| compound | space group | case | theory | remark | result | measured |
|---|---|---|---|---|---|---|
| L12 Pt<sub>3</sub>Fe | Pm-3m | - | DFT-PBEsol | - | volume per atom 14.3 Å3/atom | volume 14.42 Å³/atom (diffraction) |
| Co<sub>3</sub>S<sub>4</sub> | Fd-3m | +3.6% [110]/[001] shear strain | DFT-PBE | - | density of states N(E) averaged over approximately E<sub>F</sub> ± 0.4 eV 0.665 states/eV per atom; strain energy E<sub>s</sub> 2.921 meV atom⁻¹; shear component of the stress tensor 1.843 GPa | - |
| Au<sub>2</sub>CuInSn<sub>4</sub> | P2/m | - | MACE-MPA-0 (machine-learned potential) | - | incompressibility 55 GPa | - |
| ScBiAl<sub>2</sub>O<sub>6</sub> | R3 | biaxially strained by +2% in the (0001) plane | DFT-PBE | - | strain along the (0001) plane normal -1.128 % | - |
| NbW2MoSe8 | Pmm2 | - | PBE+D3(BJ) | doubtful | density of states N(E) averaged over approximately E<sub>F</sub> ± 0.4 eV 0.263 states/eV per atom | - |
| Cu<sub>2</sub>InAlO<sub>4</sub> | P-6m2 | at p = 2 GPa | DFT-PBEsol | - | ΔV/V -1.376 % | - |
| BaPd2PAs | P4mm | - | PET-OMat-S (machine-learned potential) | - | formation energy -0.77 eV per atom | - |
| W<sub>2</sub>Ta<sub>2</sub>S<sub>5</sub>Se<sub>3</sub> | P3m1 | - | vdW-DF-cx | - | density of states N(E) averaged over approximately E<sub>F</sub> ± 0.4 eV 0.341 states/eV per atom | - |
| Pd₂TeSeS₂ | - | two-dimensional crystal, -1% biaxial strain in its plane | DFT-r2SCAN | doubtful | ionization potential 5.41 eV | - |
| antiperovskite Mn3ZnC | Pm-3m | spins alternating (111) planes | DFT-PBE | - | volume per atom 11.3 Å3/atom | - |
| TaWS<sub>3</sub>Te | P3m1 | - | optB88-vdW | - | formation energy -0.84 eV per atom | - |
| CdZn4S3Se2 | R3m | - | DFT-r2SCAN | - | softest optical mode frequency at q = 0 (negative if unstable) 33.74 cm^-1; mean clamped-ion dielectric constant 5.827; n<sub>∞</sub> (orientational average) 2.414 | - |
| cubic diamond (C) | - | biaxially strained by +1% in the (111) plane | DFT-PBE | without LO-TO splitting | maximum zone-center phonon frequency (no LO-TO splitting) 1292 cm^-1 | unstrained C (diamond, Fd-3m): highest zone-centre phonon 1331 cm⁻¹ (Raman) |
| Ge3Si5 | R3m | - | DFT-PBEsol | doubtful: it includes the strain energy of another functional's geometry | formation energy 0.02 eV per atom | - |
| Ga4Al2N5Sb | P3m1 | - | SevenNet-0 (machine-learned potential) | - | softest optical mode frequency at q = 0 (negative if unstable) 23.44 cm^-1 | - |
| hcp Zn | - | biaxially strained by +2.25% in the (11-20) plane | DFT-r2SCAN | - | volume per atom 14.9 Å3/atom | unstrained Zn (P63/mmc): volume 15.21 Å³/atom (diffraction) |
| Li<sub>3</sub>Cd | Fm-3m | +1.5% strain applied along the [111] axis | DFT-PBEsol | - | volume per atom 17.8 Å3/atom | - |
| W<sub>4</sub>S<sub>3</sub>Se<sub>5</sub> | P3m1 | +0.75% strain applied along the [0001] axis | MACE-MPA-0+D3(BJ) (machine-learned potential) | - | strain energy E<sub>s</sub> 0.264 meV atom⁻¹; axial stress under uniaxial loading (tensile positive) 0.564 GPa | - |
| MAX-phase Zr<sub>2</sub>InN | - | - | DFT (LDA) | - | formation energy -1.47 eV per atom | - |
| ScAlIn<sub>2</sub>O<sub>6</sub> | R3 | ε<sub>biax</sub> = +2.4% in the (10-10) plane, all other strains zero | B3LYP | - | computed electronic band gap 4.27 eV | - |
| W<sub>2</sub>MoSi<sub>6</sub> | C222 | - | DFT-PBEsol | - | softest optical mode frequency at q = 0 (negative if unstable) 156.1 cm^-1 | - |
| Sn2Ge5Si5 | P1 | - | GFN1-xTB (tight binding) | - | volume per atom 24.3 Å3/atom | - |
| InScNP | P3m1 | +2.25% biaxial strain in the (0001) plane, other dimensions held | DFT-PBE | - | strain energy E<sub>s</sub> 12.37 meV atom⁻¹; average in-plane normal stress (+ tensile, − compressive) 4.362 GPa | - |
| SiP | - | atomically thin sheet | DFT-PBE | - | EA 3.90 eV | - |
| Li<sub>2</sub>BiNbO<sub>6</sub> | P4/m | - | DFT-PBEsol | - | elastic stiffness coefficient c<sub>33</sub> 395.4 GPa; elastic stiffness coefficient c<sub>44</sub> 50.06 GPa; ν<sub>H</sub> 0.267; longitudinal acoustic velocity (polycrystalline average) 6.369 km/s; v<sub>t</sub> (polycrystal) 3.588 km/s; Debye temperature (elastic) 518.9 K | - |
| GaAlO<sub>3</sub> | R-3 | biaxially strained by +0.8% in the (0001) plane | PET-MAD-S 1.6+D3(BJ) (machine-learned potential) | - | softest optical mode frequency at q = 0 (negative if unstable) 183.4 cm^-1 | - |
| Au3Cu5Sb8 | P-3m1 | -1% biaxial strain in the (0001) plane | DFT-PBEsol | - | density of states N(E) averaged over approximately E<sub>F</sub> ± 0.4 eV 0.425 states/eV per atom; strain energy E<sub>s</sub> 1.903 meV atom⁻¹; average in-plane normal stress (+ tensile, − compressive) -1.464 GPa | - |
| HfTa3Si4 | Pm | - | DFT (LDA) | - | formation energy -0.58 eV per atom | - |
| Ti<sub>2</sub>Pt<sub>2</sub>S<sub>7</sub>Se | Cm | - | DFT-PBEsol | doubtful: the gap is so narrow that the bands may be inverted | hole effective mass (harmonic mean over directions) 1.402 m₀ | - |
| TiTaN<sub>2</sub> | P-6m2 | at p = 4 GPa | DFT (LDA) | - | density of states N(E) averaged over approximately E<sub>F</sub> ± 0.2 eV 0.420 states/eV per atom; mean Fermi velocity ⟨v<sub>F</sub>⟩ 4.017 10⁵ m/s | - |
| TlI | - | atomically thin sheet, strained +1.5% along both in-plane axes | PBE0@PBE | - | EA 1.96 eV | - |
| Fe<sub>3</sub>SSe<sub>2</sub> | P6<sub>3</sub>/mmc | - | MACE-MPA-0 (machine-learned potential) | doubtful: it relaxed to a cell whose proportions differ from the given one's by over 8% | volume per atom 17.5 Å3/atom | - |